* monoclinic Rb2Pb2STe2 in #12: DFT (r2SCAN) mean atomic volume 42 Å3/atom
* tetragonal Mg2AuGaSe4 in #121, at a pressure of 2 GPa: DFT-PBEsol mean atomic volume 24 Å3/atom
* Mg2GeSe4 in Fd-3m, at 3 GPa: BLYP calculated band gap 0.0 eV [experimental value: Mg2GeSe4 (orthorhombic, Pnma) at ambient pressure: band gap = 2.02 eV (single crystal)]
* orthorhombic Ga2AlP3 in #20: DFT (LDA) formation energy -0.5 eV per atom
* monoclinic BaMgB2O5 in #5: r2SCAN+D3(BJ) calculated direct band gap 5.465 eV
* ZrV3C2N2 in Pmmm: DFT (r2SCAN) density 6.314 g/cc, ⟨dNN⟩ 2.085 angstrom, a-axis length 2.992 angstrom, b-axis lattice constant 4.349 angstrom, length of lattice vector c 5.984 angstrom, mean distance between the vanadium site and the 6 closest atoms 2.119 angstrom
* HfAuAg in I4mm: DFT (r2SCAN) mean atomic volume 18 Å3/atom
* rhombohedral Mg6ZnSe3Te4 in #160: DFT (r2SCAN) mean atomic volume 30 Å3/atom
* orthorhombic TaNb2Ge6 in #21: DFT-PBEsol DOS within ~0.2 eV of EF 0.395 states/eV per atom, GH 117.8 GPa, Hill Young's modulus EH 284.3 GPa, Poisson's ratio from the Hill-averaged bulk and shear moduli 0.207, polycrystalline longitudinal elastic wave velocity vl 5.839 km/s, transverse acoustic velocity vT in polycrystalline form 3.551 km/s
* trigonal In3Al3P2As4 in #156: hybrid DFT (HSE06) average electron effective mass 0.10 m₀
* zinc-blende ZnSe in F-43m: DFT (r2SCAN) mean atomic volume 23 Å3/atom [experimental value: volume = 22.76 Å³/atom (diffraction)]
* tetragonal Ta2Mo in #123: SCAN DOS within ~0.2 eV of EF 0.875 states/eV per atom